{"compound": "orthorhombic NbTaSc2O8", "space_group": "Immm", "method": "r2SCAN", "E_form [eV per atom]": -3.4}
{"compound": "3R-NbS2", "system": "2D sheet, 1 ML", "method": "LDA", "remark": "doubtful: it includes the strain energy of another functional's geometry", "E_form [eV per atom]": -1.2}
{"compound": "triclinic Li2Cs2SiO4", "space_group": "P-1", "method": "MACE-MPA-0 (machine-learned potential)", "E_form [eV per atom]": -2.3}
{"compound": "monoclinic In2TeSe", "space_group": "C2/m", "system": "2D sheet, 1 ML", "method": "rev-vdW-DF2", "E_form [eV per atom]": -0.2}
{"compound": "orthorhombic Ge3Si11", "space_group": "Imm2", "method": "PBEsol", "E_form [eV per atom]": 0.0}
{"compound": "IrCuAl4", "space_group": "I422", "method": "LDA", "remark": "doubtful: it includes the strain energy of another functional's geometry", "E_form [eV per atom]": -0.4}
{"compound": "monoclinic Bi2TeSSe", "space_group": "Pm", "method": "optB88-vdW", "E_form [eV per atom]": -0.4}
{"compound": "AlB2-type ZrB2", "expt.": "formation enthalpy -78 kcal/mol (C32, 298 K)", "method": "PET-MAD-S 1.6 (machine-learned potential)", "E_form [eV per atom]": -1.1}
{"compound": "tetragonal YOCl", "space_group": "P4/nmm", "expt.": "formation enthalpy -1005 kJ/mol, or -3.472 eV/atom (powder, 298 K, solution calorimetry in 4 N HCl)", "method": "PBE", "remark": "doubtful: it includes the strain energy of another functional's geometry", "E_form [eV per atom]": -3.1}
{"compound": "cubic PdAgLi2", "space_group": "Fm-3m", "method": "PBE", "remark": "doubtful: it includes the strain energy of another functional's geometry", "E_form [eV per atom]": -0.3}
{"compound": "Li4InVO6", "space_group": "Cm", "method": "PBEsol", "E_form [eV per atom]": -2.1}
{"compound": "monoclinic AlInCu2O4", "space_group": "P2/m", "method": "SevenNet-l3i5 (machine-learned potential)", "E_form [eV per atom]": -1.6}
{"compound": "HfZrTi2Mo2N6", "space_group": "Pm", "method": "MACE-MPA-0 (machine-learned potential)", "E_form [eV per atom]": -1.3}
{"compound": "monoclinic Sc2GeSiO7", "space_group": "Cm", "method": "r2SCAN", "remark": "doubtful: it includes the strain energy of another functional's geometry", "E_form [eV per atom]": -3.1}
{"compound": "ZrPbO4", "space_group": "I41/amd", "method": "PBE", "E_form [eV per atom]": -1.9}
{"compound": "monoclinic GaCuAsCl", "space_group": "Cc", "method": "PBE+D4", "remark": "doubtful: it includes the strain energy of another functional's geometry", "E_form [eV per atom]": -0.3}